DFT results

When BaClBr (#166) is calculated with optB88-vdW (remark: without LO-TO splitting), the highest-frequency Γ mode without LO–TO splitting is 163 cm^-1.
When WC-type NbN (shear strain of +2.4% between the [112̄0] and [0001] directions) is calculated with hybrid DFT (HSE06) (remark: without LO-TO splitting), the highest-frequency Γ mode without LO–TO splitting is 586 cm^-1.
We ran DFT (PBEsol) on Au₃NbTe₄ (#215) ((110) biaxial strain, ε = -3%) (remark: without LO-TO splitting) and found that its highest-frequency Γ mode without LO–TO splitting is 228 cm^-1.
When Sc2AlGaN4 (C2/m) is calculated with DFT (PBEsol) (remark: without LO-TO splitting), the highest-frequency Γ mode without LO–TO splitting is 661 cm^-1.
When KAgAu₂Se₂ (#12) is calculated with DFT (PBEsol) (remark: without LO-TO splitting), the highest-frequency Γ mode without LO–TO splitting is 254 cm^-1.
We ran DFT (r2SCAN) on PtAu₅ (#65) ((100) biaxial strain, ε = -1.2%) (remark: without LO-TO splitting) and found that its highest-frequency Γ mode without LO–TO splitting is 156 cm^-1.
When SrHgSn (#186) (uniaxial strain ε = +2% along [0001]) is calculated with DFT (r2SCAN) (remark: without LO-TO splitting), the highest-frequency Γ mode without LO–TO splitting is 135 cm^-1.
When CuZnScSe3 (Cm) (on the lattice of CuZnGaSe3) is calculated with DFT (PBEsol) (remark: without LO-TO splitting), the highest-frequency Γ mode without LO–TO splitting is 315 cm^-1.
We ran Stillinger-Weber (force field) on Hg₂Cd₂Se₃Te (#115) (remark: without LO-TO splitting) and found that its highest-frequency Γ mode without LO–TO splitting is 250 cm^-1.
We ran DFT (r2SCAN) on tetragonal Cu₂HgI₄ (uniaxial strain ε = +1.5% along [001]) (remark: without LO-TO splitting) and found that its highest-frequency Γ mode without LO–TO splitting is 137 cm^-1.
When Sc₃GaAlN₅ (#160) (uniaxial strain ε = +3% along [0001]) is calculated with DFT (PBEsol) (remark: without LO-TO splitting), the highest-frequency Γ mode without LO–TO splitting is 732 cm^-1.
We ran PET-OMat-S+D3(BJ) (machine-learned potential) on Zr3S2Se4 (R3) (+2% uniaxial strain along [0001], other dimensions held) (remark: without LO-TO splitting) and found that its highest-frequency Γ mode without LO–TO splitting is 305 cm^-1.
We ran DFT (r2SCAN) on CrMo₃Ru₂ (#166) ((112̄0) biaxial strain, ε = -2.4%) (remark: without LO-TO splitting) and found that its highest-frequency Γ mode without LO–TO splitting is 406 cm^-1.
When Sc₂SbSe (#123) (keeping the In₂SbSe lattice) is calculated with DFT (r2SCAN) (remark: without LO-TO splitting), the highest-frequency Γ mode without LO–TO splitting is 203 cm^-1.
When NiSn (#194) (uniaxial strain ε = -1.5% along [0001]) is calculated with DFT (PBEsol) (remark: without LO-TO splitting), the highest-frequency Γ mode without LO–TO splitting is 277 cm^-1.
When Pt₂In₂Sn (#164) is calculated with PET-MAD-S 1.6 (machine-learned potential) (remark: without LO-TO splitting), the highest-frequency Γ mode without LO–TO splitting is 153 cm^-1.
When L12 ZrPt3 (Pm-3m) (+1.5% biaxial strain in the (001) plane) is calculated with EAM (force field) (remark: without LO-TO splitting), the highest-frequency Γ mode without LO–TO splitting is 181 cm^-1.
When LaTaO₄ (#88) is calculated with hybrid DFT (HSE06) (remark: without LO-TO splitting), the highest-frequency Γ mode without LO–TO splitting is 841 cm^-1. Measurements on LaTaO4 (P21/c) find a highest zone-centre phonon of 832 cm⁻¹ (polycrystal, 97.5% dense, infrared reflectivity fit).
When Ti₂SiC (#123) (uniaxial strain ε = -1% along [100]) is calculated with DFT (PBEsol) (remark: without LO-TO splitting), the highest-frequency Γ mode without LO–TO splitting is 558 cm^-1.
We ran PET-MAD-S 1.6 (machine-learned potential) on α′-Ag₃In (shear strain of +3.38% between the [001] and [110] directions) (remark: without LO-TO splitting) and found that its highest-frequency Γ mode without LO–TO splitting is 148 cm^-1.
We ran rVV10 on solid hydrogen peroxide (HO) (remark: without LO-TO splitting) and found that its highest-frequency Γ mode without LO–TO splitting is 3188 cm^-1.
When KLa₂TaS₄O₂ (#2) is calculated with MACE-MPA-0 (machine-learned potential) (remark: without LO-TO splitting), the highest-frequency Γ mode without LO–TO splitting is 622 cm^-1.
We ran DFT (PBEsol) on Ti₂VSi₃ (#38) (+1.6% equibiaxial strain in (100), other strain components zero) (remark: without LO-TO splitting) and found that its highest-frequency Γ mode without LO–TO splitting is 391 cm^-1.
We ran DFT (PBEsol) on CaMgF₄ (#88) (remark: without LO-TO splitting) and found that its highest-frequency Γ mode without LO–TO splitting is 498 cm^-1.